Cu4I3Br (P-43m) was studied in GGA-PBEsol (remark: doubtful: differences from other cells or methods may come from unequal k-meshes, smearings or other settings), where its ⟨ε∞⟩ equals 7.157 and its static refractive index n(0) averaged over directions equals 2.675.
Within revPBE+D3(BJ), a chalcopyrite MgSnAs₂(110) slab (4.3 Å thick) (remark: doubtful: it includes the strain energy of another functional's geometry) is found to have a surface energy of 0.7 J/m^2.
Within rVV10, PbAs₂Se₂Te₂ (R-3m, No. 166) is found to have an average volume per atom of 29 A^3/atom.
a BeCdSn₂P₄(100) slab (I-4, No. 82) (14.2 Å thick) was studied in GGA-PBE, where its surface energy equals 0.8 J/m^2.
a PtNiGe₂(010) slab (Pmn2₁, No. 31) (11.2 Å thick) was studied in GGA-PBE, where its E_vac − EF equals 4.6 eV.
Within GGA-PBE, the (001) surface of orthorhombic NiGe (Pnma) (8.8 Å film) is found to have an E_vac − EF of 4.5 eV.
Within PBE+D3(BJ), a (111)-oriented film of Na₂S (thickness: approx. 11 Å) is found to have a theoretical energy band gap of 2.5 eV.
Within r²SCAN, a neutral H interstitial in AgCu₃O₂ (R-3m, No. 166) (pure-element reservoirs, 24-atom supercell) is found to have a defect formation energy of 0.9 eV.
Within GGA-PBEsol, a neutral missing W atom in WPt₂ (Immm, No. 71) (supercell of 27 atoms, under platinum-rich conditions) is found to have a defect formation energy of 1.6 eV.
ordered PbS₀.₅Se₀.₅ (R-3m, No. 166) was studied in PW91, where its theoretical energy band gap equals 0.3 eV. In experiments on PbS0.5Se0.5 (alloy, Fm-3m), the band gap is 0.33 eV (300 K).
Within PET-OMAD-S+D3(BJ) (machine-learned potential), Se₂S₇ (P1, No. 1) is found to have a bulk modulus B of 25 GPa.
YScIn₄Al₂N₈ (Fmm2, No. 42) was studied in GGA-PBE, where its formation energy per atom equals -0.4 eV per atom.
Within RPBE+D3, 1T-SnSe2 (P-3m1) is found to have a theoretical energy band gap of 0.4 eV. Experiment gives it a band gap of 1.02 eV.
A neutral missing O atom (next to 3 Mg and 1 Zn) in MgCaZnO₃ (P3m1, No. 156) (24 atoms per supercell) was studied in HSE06@PBE, where its theoretical widest band gap in the vicinity of the Fermi level equals 1.983 eV and its theoretical energy gap between occupied and unoccupied states equals 1.983 eV.
Within DFT-LDA, a GeSi₅(100) slab (I-4m2, No. 119) (7.8 Å film with H-terminated surfaces) is found to have a theoretical min. direct gap of 1.121 eV.
Within GGA-PBE, the (001) surface of TiO2 (Pnma) (9.0 Å film) (remark: doubtful: it includes the strain energy of another functional's geometry) is found to have a surface energy of 0.6 J/m^2. In experiments on TiO2 (rutile, P42/mnm), the mean surface energy is 2.2 J/m² (calorimetry).